First-principles data

| compound | symmetry | case | functional | remark | cell volume per atom [Å³/atom] | measured |
|---|---|---|---|---|---|---|
| trigonal InAl₃SbAs₃ | P3m1 | +1.5% biaxial strain parallel to (10-10) | HSE06 | - | 26.3 | - |
| rhombohedral Cd₄Zn₄S₅Se₃ | R3m | - | PBEsol | - | 23.1 | - |
| orthorhombic dilithium oxide (Li₂O) | Pnma | -2.4% biaxial strain parallel to (001) | PET-OMAD-S (machine-learned potential) | - | 7.3 | unstrained Li2O (Fm-3m): volume 8.26 Å³/atom (diffraction) |
| tetragonal SrRhGeSi₂ | I4mm | - | HSE06 | - | 18.6 | - |
| orthorhombic WAlSe₃S | Amm2 | - | SOGGA | - | 20.8 | - |
| D03 Ta₃W | Fm-3m | - | PBEsol | - | 17.1 | - |
| RbK5P2 | P3m1 | +1.5% biaxial strain in the (0001) plane | PBEsol | - | 35.9 | - |
| monoclinic ZrTi₂O₆ | Cm | under 5 GPa | rigid-ion Morse (force field) | doubtful | 11.5 | - |
| rhombohedral Hf₂GaC | R-3m | +1.5% strain applied along the [11-20] axis | HSE06 | - | 16.4 | - |
| monoclinic InGa₃As₂N₂ | Pm | - | PBEsol | - | 17.4 | - |
| χ-WCo₃ | - | +1.5% biaxial strain parallel to (10-10) | r2SCAN | - | 11.6 | unstrained WCo3 (P63/mmc): volume 11.69 Å³/atom (diffraction) |
| orthorhombic K₂Li₄BiAs | Pmm2 | - | HSE06 | - | 26.2 | - |
| tetragonal Mg₂Zn₃Te₅ | I4/mmm | - | MACE-MPA-0 (machine-learned potential) | - | 25.2 | - |
| orthorhombic silver orthothiophosphate (Ag₃PS₄) | Pmn2₁ | - | LDA | - | 19.8 | volume 21.32 Å³/atom (diffraction) |
| SrAuCuGe2 | I-4m2 | +0.75% biaxial strain in the (001) plane | r2SCAN | - | 20.1 | - |
| monoclinic SrCaAl₂Si₂O₈F₂ | C2 | -2.25% biaxial strain parallel to (010) | PBEsol | - | 10.7 | - |
| MgTaPt2 | P4/mmm | - | LDA | - | 15.2 | - |
| Rb2CaThO4 | P2/m | +1.2% biaxial strain in the (010) plane | r2SCAN+D4+SOC | - | 18.6 | - |
| rhombohedral MgCd₃HgSe₅ | R3m | - | r2SCAN | - | 28.5 | - |
| trigonal TaV₃In₂C₂ | P3m1 | - | r2SCAN | - | 13.9 | - |
| MgCdHgTe3 | Imm2 | - | PET-MAD-S 1.6 (machine-learned potential) | - | 34.8 | - |
| cubic Cs₂NaAsBr₆ | Fm-3m | - | r2SCAN | - | 34.3 | - |
| orthorhombic Ir₅Pt | Cmmm | - | HSE12s | - | 14.1 | - |
| rhombohedral diindium trioxide (In₂O₃) | R3m | - | TM | - | 13.6 | In2O3 (R-3c): volume 12.61 Å³/atom (diffraction) |
| trigonal TaNb₃C₂N₂ | P3m1 | - | HSE12+SOC | - | 11.0 | - |
| hexagonal Rh₆ZnGaSn₄ | P6/mmm | - | MACE-MPA-0 (machine-learned potential) | - | 19.3 | - |
| tetragonal NOClF₄ | I4cm | under 4.5 GPa | LDA | - | 11.2 | - |
| tetragonal MoPtAl₂ | P4/mmm | -3% biaxial strain parallel to (001) | PET-MAD-S 1.6 (machine-learned potential) | - | 14.2 | - |
| orthorhombic Hf₂ZrTaN₄ | Pmm2 | - | TM | - | 11.3 | - |
| trigonal NaGeO₆I | P312 | - | PBEsol | - | 12.7 | - |
| tetragonal LaIrSiP | P4/nmm | - | MACE-MPA-0 (machine-learned potential) | - | 20.0 | - |
| hexagonal ZrAuIn | P6₃mc | - | PBEsol | - | 20.4 | - |